First-principles data

r2SCAN+U predicts that CoF3 (cobalt trifluoride) (space group C2/m) has a volume of 13 Å³ per atom. In experiments on CoF3 (R-3c), the volume is 12.09 Å³/atom (diffraction).
r2SCAN+rVV10 gives KAuTe (space group P63/mmc) a volume of 30 Å³ per atom. As measured, it has a volume of 30.36 Å³/atom (diffraction).
r2SCAN+rVV10 predicts that NiCO3·5H2O (space group P-1) has an incompressibility of 31 GPa.
DFT-r2SCAN gives YOsO4 (space group P2/c) a formation energy from the elements of -2.3 eV atom⁻¹.
r2SCAN+U gives Ti2AsF (space group Cmmm) a volumetric mass density of 4.73 g/cc and a total DOS at the Fermi energy of 0.179 per eV per atom.
DFT-r2SCAN gives a (21-30) slab of InNb6Te3Se5 (space group P-6) a γ_surf of 0.8 J/m².
PBEsol+DMFT at 600 K with a fixed double counting gives Ti15CrAl16 (space group P4/mmm) (double counting: fixed, bands: pbesol, kelvin: 600) a magnetic-ion character at the poorer band edge in DMFT, set to 0 if gapless or if a wide band determines the gap of 0.00 %.
derived from diffusion Monte Carlo on cohesion (with LDA's fixed nodes) and from the RPA on formation and cohesion (on r2SCAN's orbitals) gives Si3B22C4 (space group P1) a cohesive-energy deficit in the random-phase approximation (RPA) of 0.40 eV atom⁻¹.
r2SCAN+rVV10 predicts that AuWSe3 (space group P2) has a magnetization M of 0.0 μB per atom.
DFT-r2SCAN predicts that AgGeF3 (space group Pnma) has a volume of 17 Å³ per atom.
r2SCAN+rVV10 predicts that AuScS2 (space group R-3m) has a magnetization M of 0.0 μB per atom.
r2SCAN+rVV10 gives ZnPtS2 (space group P42/mmc) a formation energy from the elements of -0.6 eV atom⁻¹.
DFT-r2SCAN gives BaCa2MnPHF4 (space group P4/nmm) a computed VBM–CBM gap of 0.9 eV.
r2SCAN+rVV10 gives NaSrCd2GeBi (space group P21/m) a formation energy from the elements of -0.5 eV atom⁻¹.
diffusion Monte Carlo on cohesion (with LDA's fixed nodes, against r2SCAN+rVV10) gives MgSe (magnesium selenide) (space group I-43m) a DMC correction to E_coh of -0.13 eV atom⁻¹.
DFT-r2SCAN gives NiGe6 (space group R-3m) a volumetric mass density of 5.82 g/cc, a decomposition energy (negative if stable) of 69 meV atom⁻¹, a cohesive energy Ec of 4.00 eV atom⁻¹ and a total DOS at the Fermi energy of 0.20 per eV per atom.